{"formula": "tetragonal AlLaPbO₄", "sg": "I4mm", "xc": "DFT-PBEsol", "enthalpy of formation [eV/atom]": -2.7}
{"formula": "cubic ordered Hf₀.₇₅Ti₀.₂₅C", "sg": "Pm3̄m", "xc": "DFT-PBEsol", "incompressibility [GPa]": 255}
{"formula": "GaBPSb", "sg": "P3m1", "case": "+1.6% biaxial strain in the (10-10) plane", "xc": "GW (G0W0@PBE)", "calculated energy band gap [eV]": 1.0}
{"formula": "orthorhombic ordered Ga₀.₈Al₀.₂As", "sg": "Imm2", "xc": "GFN1-xTB (tight binding)", "softest optical mode frequency at q = 0 (negative if unstable) [cm^-1]": 51.20}
{"formula": "orthorhombic Ti₂SrCaO₆", "sg": "Pmm2", "xc": "DFT-PBE", "largest Ca–ligand distance in the first coordination shell [Å]": 2.437}
{"formula": "Ti2RhAl", "sg": "P4/mmm", "xc": "PET-OMat-S (machine-learned potential)", "remark": "without LO-TO splitting", "highest-frequency Γ mode without LO–TO splitting [cm^-1]": 306}
{"formula": "trigonal GaInScN₃", "sg": "P3m1", "xc": "DFT-PBE", "enthalpy of formation [eV/atom]": -0.6}
{"formula": "cubic ordered AlAs₀.₇₅P₀.₂₅", "sg": "P4̄3m", "xc": "GFN1-xTB (tight binding)", "volume [Å^3/atom]": 22}
{"formula": "A-type yttrium sesquioxide", "sg": "P3̄m1", "experiment": "Y2O3 (Ia-3): transverse speed of sound 3.712 km/s (polycrystal, 99.7% dense, ultrasonic); Y2O3 (cubic, Ia-3): Debye temperature 487.1 K (polycrystal, 298 K, from elastic constants, resonance)", "xc": "r2SCAN+D3(BJ)", "polycrystalline transverse sound velocity [km s⁻¹]": 3.130, "elastic-constant Debye temperature TD [K]": 440.5}
{"formula": "CsCl-type CdAu", "xc": "DFT-PBEsol", "remark": "without LO-TO splitting", "highest-frequency Γ mode without LO–TO splitting [cm^-1]": 122}
{"formula": "tetragonal In₂AgN", "sg": "P4/mmm", "xc": "DFT-PBEsol", "electronic DOS g(EF) [states/eV per atom]": 0.380, "Fermi-surface average of vF [10⁵ m/s]": 3.821}
{"formula": "hexagonal hafnium(III) nitride (HfN)", "sg": "P6₃/mmc", "case": "+1.6% uniaxial strain along [0001], other dimensions held", "xc": "DFT-PBEsol", "remark": "doubtful", "Fermi-surface average of vF [10⁵ m/s]": 6.400}
{"formula": "Cu2Sb-type manganese aluminum germanide", "case": "-1% uniaxial strain along [001]", "experiment": "unstrained MnAlGe (P4/nmm): ordered moment 1.4 μB (powder, for Mn, neutron diffraction)", "xc": "DFT-PBE", "density of electronic states g(E) within roughly 0.2 eV on either side of the Fermi level [states/eV per atom]": 0.486, "spin polarization near EF [%]": -32.20, "largest local magnetic moment (spin contribution) [μ_B]": 1.958}
{"formula": "Li3Au", "sg": "Fm-3m", "xc": "LDA (VWN)", "density of electronic states g(E) within roughly 0.2 eV on either side of the Fermi level [states/eV per atom]": 0.338, "Fermi-surface average of vF [10⁵ m/s]": 7.056}
{"formula": "monoclinic AlGa₂InP₄", "sg": "Cm", "xc": "DFT-PBEsol", "volume [Å^3/atom]": 21}
{"formula": "monoclinic Se₃Cl₂", "sg": "P2₁/c", "case": "+2.4% uniaxial strain along [100]", "xc": "HSE06@PBE", "calculated Eg (direct) [eV]": 2.398}
{"formula": "BaSrTi2O6", "sg": "P4/mmm", "xc": "DFT-PBEsol", "enthalpy of formation [eV/atom]": -3.2}
{"formula": "cubic lead monosulfide (PbS)", "sg": "Fm3̄m", "case": "on the lattice of PbSe", "experiment": "unstrained PbS (rocksalt (B1), Fm-3m): bulk modulus 62.8 GPa", "xc": "PET-OMAD-S (machine-learned potential)", "incompressibility [GPa]": 37}
{"formula": "SnGe3Si2N8", "sg": "Pm", "case": "+2.4% uniaxial strain along [100], other dimensions held", "xc": "DFT-PBEsol", "CBM effective mass [m₀]": 0.29}
{"formula": "CdSe", "sg": "Fm-3m", "experiment": "CdSe (P63mc): shear modulus 15.29 GPa (polycrystal, 295 K, from pulse-echo speeds of sound), Young's modulus 50 GPa", "xc": "DFT-PBEsol", "Fermi-surface average of vF [10⁵ m/s]": 4.374, "arithmetic mean of the Voigt and Reuss shear moduli [GPa]": 30.51, "VRH-averaged elastic modulus E [GPa]": 80.20, "relative energy vs. the wurtzite polymorph [meV/atom]": 92.42}
{"formula": "tetragonal Al₂YLaO₆", "sg": "I4̄2m", "case": "-1.6% uniaxial strain along [100]", "xc": "DFT-PBE", "strain energy Es [meV/atom]": 2.632, "longitudinal stress in uniaxial tension (+) or compression (−) [GPa]": -4.731}
{"formula": "cubic titanium (Ti)", "sg": "Fm3̄m", "experiment": "Ti (P63/mmc): shear modulus 45 GPa, Young's modulus 110 GPa (annealed)", "xc": "DFT (LDA)", "density of electronic states g(E) within roughly 0.2 eV on either side of the Fermi level [states/eV per atom]": 1.588, "Fermi-surface average of vF [10⁵ m/s]": 3.765, "arithmetic mean of the Voigt and Reuss shear moduli [GPa]": 33.71, "VRH-averaged elastic modulus E [GPa]": 92.67, "stiffness matrix element C11 [GPa]": 142.3, "stiffness matrix element C12 [GPa]": 113.7}
{"formula": "Pt2SSe3", "sg": "P2/m", "case": "-4.5% uniaxial strain along [010]", "xc": "PBE+D3(BJ)", "unit cell dimension a [Å]": 6.541, "unit-cell edge length b [Å]": 3.553, "cell parameter along the c axis [Å]": 9.854, "crystallographic density Dx [g/cm^3]": 9.566, "average nearest-neighbor distance [Å]": 2.452, "shortest S nearest-neighbour distance [Å]": 2.400}
{"formula": "GaAlPBi", "sg": "Pmm2", "xc": "rSCAN", "volume [Å^3/atom]": 26}